Computed values

| compound | space group | theory | remark | magnetic moment [μB per atom] | experiment |
|---|---|---|---|---|---|
| NaNi4P2 | P42/mnm | r2SCAN+rVV10 | - | 0.00 | - |
| Li5Mn3O8 | P2/m | r2SCAN+U | the magnetic order is undecided | 0.62 | - |
| Cs2KCu3F12 | C2/m | DFT (r2SCAN) | - | 0.00 | - |
| BiSbO3 | Imma | DFT (PBE) | - | 0.00 | - |
| TaReB3 | Cmcm | DFT (PBE) | - | 0.00 | - |
| LaAcAg2P4 | Cm | r2SCAN+rVV10 | - | 0.00 | - |
| CsZn2AlTe4 | P2 | DFT (r2SCAN) | - | 0.00 | - |
| Ca2Pd3Ge | R-3m | DFT (r2SCAN) | - | 0.00 | - |
| BaSr2SnS4 | P4/mmm | DFT (r2SCAN) | - | 0.00 | - |
| L10 CoPt | P4/mmm | DFT (PBEsol) | - | 1.11 | net moment = 1.2 μB/atom |
| FeO | C2/c | r2SCANh | - | 0.00 | - |
| CoZnGe | Pnma | DFT (r2SCAN) | - | 0.00 | - |
| LiIn5Se8 | P-42m | DFT (r2SCAN) | - | 0.00 | - |
| Mn2HfAl | Fm-3m | DFT (r2SCAN) | - | 1.35 | - |
| VRh2Pd2 | Cmcm | DFT (r2SCAN) | - | 0.00 | - |
| GdZnGa | P63/mmc | DFT (r2SCAN) | - | 2.47 | - |
| SbSI | Pnma | HSE06+D3 | - | 0.00 | - |
| SnO2 | Cm | hybrid DFT (HSE06) | - | 0.00 | - |
| FeTiO3 | P1 | r2SCAN+U | the magnetic order is undecided | 0.40 | - |
| V2ON | R-3m | DFT (PBE) | - | 0.00 | - |
| Bi2TeO6 | Cmce | DFT (r2SCAN) | - | 0.00 | - |
| IrTeCl | P63mc | r2SCAN+D4 | - | 0.00 | - |
| Rb3Mo2I9 | R3m | DFT (r2SCAN) | - | 0.00 | - |
| ScCoIr2B2 | Cmmm | DFT (r2SCAN) | - | 0.00 | - |
| La2CoMnO6 | P21/c | DFT (PBE) | - | 0.60 | saturation moment per atom = 0.568 μB (powder, 5 K, vibrating-sample magnetometry at 5 T) |
| Nb3Se4 | P63/m | DFT (r2SCAN) | - | 0.00 | - |
| Li2ZnSi4 | I-4 | DFT (r2SCAN) | - | 0.00 | - |
| Ti3RuH8 | Pm-3m | DFT (r2SCAN) | - | 0.00 | - |
| SnO | P213 | DFT (PBE) | - | 0.00 | - |
| ScFeC | P42/mmc | DFT (PBE) | - | 0.00 | - |
| BeMoO4 | C2221 | DFT (r2SCAN) | - | 0.00 | - |
| Rb2La2ZnTe5 | C2/m | r2SCAN+rVV10 | - | 0.00 | - |